Simulation summary

Pb3SnSeTe3 (space group P4/mmm) / PET-OMAD-S (machine-learned potential) / elastic stiffness coefficient c44 8.05 GPa / polycrystalline Poisson's ratio ν (Hill average) 0.280 / polycrystalline longitudinal elastic wave velocity vl 2.885 km s⁻¹ / transverse elastic wave velocity in the polycrystal 1.595 km s⁻¹ / elastic Debye temperature θD 167.2 K
cobalt (space group Fm-3m) / rSCAN / atomic volume 10.8 A^3/atom [expt.: volume = 11.17 Å³/atom (diffraction)]
BaFeO3 (space group Pm-3m), +2.25% [001]/[110] shear strain / HSE06 / calculated E_gap 0.00 eV
Fe4STe3 (space group I4mm) / PBE+D3(BJ) / calculated E_gap 0.00 eV
rock-salt AgBr (space group Fm-3m) / AM05 (remark: without LO-TO splitting) / highest phonon wavenumber at q = 0 (without LO–TO splitting) 83 1/cm [expt.: highest zone-centre phonon = 85 cm⁻¹ (25 K, far-infrared reflection)]
FePtNi6 (space group P4/mmm), +1% biaxial strain in the (110) plane / EAM (force field) / E_strain 2.186 meV atom⁻¹ / mean in-plane stress (negative in compression) 3.093 GPa
Tl2BiSbS4 (space group C2/m) / PBE (remark: doubtful: it includes the strain energy of another functional's geometry) / formation energy per atom -0.36 eV per atom
In2AlP3 (space group I-4m2), lattice parameters set to In2AlAs3 values / r2SCAN / elastic stiffness coefficient c33 80.49 GPa / elastic stiffness coefficient c44 45.51 GPa / polycrystalline Poisson's ratio ν (Hill average) 0.182 / polycrystalline longitudinal elastic wave velocity vl 5.097 km s⁻¹ / transverse elastic wave velocity in the polycrystal 3.179 km s⁻¹ / elastic Debye temperature θD 350.0 K
Zr2Br5Cl3 (space group P1), +1.2% biaxial strain parallel to (010) / PBE+D3(BJ) (remark: doubtful) / directionally averaged hole effective mass (harmonic mean) 1.700 mₑ
K2TiMoO6 (space group P4/mmm), 10 GPa / r2SCAN / DOS near EF (about ±0.2 eV) 0.090 states/eV per atom
wurtzite GaN (space group P63mc), +1% biaxial strain in the (0001) plane / GLLB-SC / calculated direct gap Eg,dir 3.082 eV [expt.: unstrained GaN (wurtzite, P63mc): band gap = 3.42 eV]
TaNbO5 (space group Pmc21) / PBE (remark: doubtful) / directionally averaged hole effective mass (harmonic mean) 5.138 mₑ
Fe5Ni (space group C2/m) / PBEsol / magnetic moment 2.18 μB per atom
NbN (space group Fm-3m), on the lattice of HfN / r2SCAN / B0 228 GPa [expt.: unstrained NbN (Fm-3m): bulk modulus = 292 GPa (single crystal, from measured single-crystal elastic constants)]
selenium (space group P3_121), -2.4% biaxial strain parallel to (0001), zero out-of-plane strain / LDA / calculated E_gap 0.25 eV [expt.: unstrained Se (hexagonal selenium, P3121): band gap = 1.8 eV (quoted experimental value)]
FeNiF4 (space group Cmmm) / PBE / formation energy per atom -1.81 eV per atom
PtCo7Ge7Si (space group Cm), -3% biaxial strain in the (010) plane / r2SCAN+rVV10 / E_strain 14.96 meV atom⁻¹ / mean in-plane stress (negative in compression) -5.133 GPa
rock-salt hafnium nitride (space group Fm-3m) / LAK / elastic stiffness coefficient c44 120.8 GPa / polycrystalline Poisson's ratio ν (Hill average) 0.259 / polycrystalline longitudinal elastic wave velocity vl 5.995 km s⁻¹ / transverse elastic wave velocity in the polycrystal 3.419 km s⁻¹ / elastic Debye temperature θD 497.4 K [expt.: C44 = 150 GPa (rock salt), Poisson's ratio = 0.25 (cubic), Debye temperature = 421 K (B1, calorimetric, computed per mole of metal atoms, not per mole of all atoms, low-temperature specific heat)]
L10 PdZn (space group P4/mmm) / PBE / DOS near EF (about ±0.2 eV) 0.210 states/eV per atom / avg. Fermi velocity vF 11.54 10⁵ m/s
Hf3WO8 (space group Pmmm) / PBEsol / a-axis lattice constant 3.538 Å / b-axis lattice constant 4.960 Å / lattice parameter c 7.088 Å / crystal density 11.31 g/cm3 / average distance from each atom to its closest neighbor 2.149 Å / minimum first-shell distance around O 2.128 Å
Re2Zn (space group I4/mmm), lattice parameters set to Re2Al values / PBE / frequency of the lowest Γ-point optical mode (negative values denote imaginary frequencies) 169.8 1/cm
MgCdPb2O4 (space group Pm), +5.4% shear strain between [001] and [010] / PW91 / calculated E_gap 2.01 eV
Sc3AlO6 (space group Cm) / MACE-MPA-0 (machine-learned potential) / formation energy per atom -3.45 eV per atom
Li4Ga4SSe7 (space group P3m1) / r2SCAN (remark: doubtful: it includes the strain energy of another functional's geometry) / formation energy per atom -0.60 eV per atom
ZnCd3S4 (space group P-43m) / Stillinger-Weber (force field) / polycrystalline longitudinal elastic wave velocity vl 4.978 km s⁻¹ / transverse elastic wave velocity in the polycrystal 2.870 km s⁻¹ / elastic Debye temperature θD 331.0 K
TiW3 (space group C2/m), under uniaxial strain of +2% in the [010] direction / EAM (force field) / atomic volume 16.4 A^3/atom
L12 Au3Cu / PBEsol / frequency of the lowest Γ-point optical mode (negative values denote imaginary frequencies) 87.29 1/cm
wurtzite aluminum phosphide (space group P6_3mc), lattice parameters set to GaP values / HSE06 / calculated E_gap 2.78 eV [expt.: unstrained AlP (F-43m): band gap = 2.45 eV (300 K, indirect absorption edge)]
CdAs2 (space group I4122), +2% biaxial strain in the (001) plane / B3LYP / calculated E_gap 1.04 eV [expt.: unstrained CdAs2 (I4122): band gap = 1.0 eV (approximate value, crystalline)]
AgAlMo2O8 (space group P2) / PW91 (remark: doubtful: it includes the strain energy of another functional's geometry) / formation energy per atom -1.90 eV per atom
WCu (space group Cmmm), lattice parameters set to WAg values / PBE / DOS near EF (about ±0.2 eV) 0.717 states/eV per atom / avg. Fermi velocity vF 5.318 10⁵ m/s
Ti5Fe4Sb4 (space group R3m) / PBE / maximum site-projected spin moment 0.480 Bohr magnetons